First-principles data

CHGNet 0.3.0 (machine-learned potential) gives Ag₂AlCu₂Ga₂InSe₄Te₄ (C2) (-1% biaxial strain in the (100) plane) an atomic volume of 27.3 Å³/atom.
r²SCAN gives AuInPdZr (F4̄3m) an atomic volume of 18.6 Å³/atom.
rVV10 gives C₁₈H₁₀I₂N₂O₄ (P2₁/c) an atomic volume of 11.2 Å³/atom. Experiment gives it a volume of 12.44 Å³/atom (293 K, diffraction).
PET-OMat-S (machine-learned potential) predicts that Ca2LaPt2PdCd3 (Amm2) has an atomic volume of 23.3 Å³/atom.
SevenNet-0 (machine-learned potential) gives BaGa₄Sr (P2/m) an atomic volume of 28.1 Å³/atom.
GGA-PBEsol predicts that AsP₂Sr (P1̄) has an atomic volume of 22.8 Å³/atom.
r²SCAN predicts that Cu₂In₂Se₅Zn (Cm) has an atomic volume of 24.2 Å³/atom.
SevenNet-0+D3(BJ) (machine-learned potential) predicts that BiISe (P2₁/m) (remark: doubtful: it relaxed to a cell whose proportions differ from the given one's by over 8%) has an atomic volume of 33.8 Å³/atom. Experiment gives BiISe (Pnma) a volume of 32.34 Å³/atom (293 K, diffraction).
PET-OMAD-S (machine-learned potential) gives Co₃NiZr₂ (R3̄m) an atomic volume of 13.2 Å³/atom.
r²SCAN gives Pd₃Rh₃ScY₅ (Imm2) an atomic volume of 20.1 Å³/atom.
GFN1-xTB (tight binding) gives As₂In₇P₅ (I4̄m2) (+1.5% biaxial strain in the (100) plane) an atomic volume of 27.4 Å³/atom.
HSE predicts that γ-CMo (P6̄m2) has an atomic volume of 10.1 Å³/atom.